Simulation summary

In the lab, Rb2PtC2 (P-3m1) shows a volume of 26.08 Å³/atom (diffraction). Calculations on Rb2PtC2 [P-3m1] with MACE-MPA-0 (machine-learned potential) yield a cell volume per atom of 25.9 Å³/atom. When Ge0.3Si0.7 (alloy, amorphous) is measured, the optical gap is 1.55 eV (film, hydrogenated (a-Si1-xGex:H), glow discharge). Calculations on ordered Ge0.3Si0.7 [Imm2] (+3% biaxial strain parallel to (001)) with HSE06@PBE yield a calculated bandgap energy of 0.60 eV. With PBEsol, we obtain for GeSn [Fm-3m] a C44 of 7.73 GPa, a ν_VRH of 0.359, a polycrystalline longitudinal elastic wave velocity vl of 3.684 km/s, a shear sound speed (polycrystalline) of 1.727 km/s and a ΘD (elastic) of 202.9 K. In the lab, BaCl2 (Pnma) shows a bulk modulus of 47.2 GPa. With PET-OMAD-S+D3(BJ) (machine-learned potential), we obtain for barium chloride [P-62m] a bulk modulus of 41 GPa.